Calculated properties

Crystal; Space group; Method; Bulk modulus [GPa]; lab value
NaTl-type LiCd; Fd-3m; DFT (r2SCAN); 39; -
gadolinium copper oxide Gd3CuO6; Cmmm; r2SCAN+U; 150; -
rubidium indium tungsten oxide RbInW2O8; P-3m1; DFT (r2SCAN); 32; -
ZnMoN2; P63mc; DFT (r2SCAN); 256; -
lithium cobalt fluoride Li2CoF4; Imma; r2SCAN+U; 66; -
Ca5Sb2Te2; C2/m; DFT (r2SCAN); 29; -
nickel titanium nitride NiTi6N4; Cmcm; DFT (r2SCAN); 237; -
Cr3Si-type Nb3Sb; -; DFT (r2SCAN); 180; -
HfSiAs; P4/nmm; DFT (r2SCAN); 131; -
lacunar spinel GaV4Se8; F-43m; DFT (r2SCAN); 68; -
zirconium titanium carbide Zr2Ti2C3; C2/m; DFT (r2SCAN); 186; -
orthorhombic ZnSb; Pbca; DFT (r2SCAN); 55; bulk modulus 54.75 GPa (single crystal, 300 K, Hill average of ultrasonic elastic constants)
Gd2Co2Zn intermetallic; Immm; DFT (r2SCAN); 78; -
wurtzite HgTe; -; r2SCAN+rVV10; 43; HgTe (zincblende, F-43m): bulk modulus 43 GPa
stibivanite-2O (VSb2O5); -; r2SCAN+U; 27; -
CsSmCdSe3; Cmcm; DFT (r2SCAN); 24; -
alpha-VTeO4; P21/c; r2SCAN+U+rVV10; 46; -
scandium molybdenum oxide ScMo2O6; P21/c; DFT (r2SCAN); 222; -
Sc11Ga10; I4/mmm; DFT (r2SCAN); 83; -
Mn5(AsO4)3Cl; P63/m; r2SCAN+U; 102; -
Ag2NiO2; C2/m; DFT (r2SCAN); 144; -
Sr2Au3Bi intermetallic; Fmmm; DFT (r2SCAN); 51; -
TaSBr; F-43m; DFT (r2SCAN); 51; -
MgSO3; R-3; DFT (r2SCAN); 79; -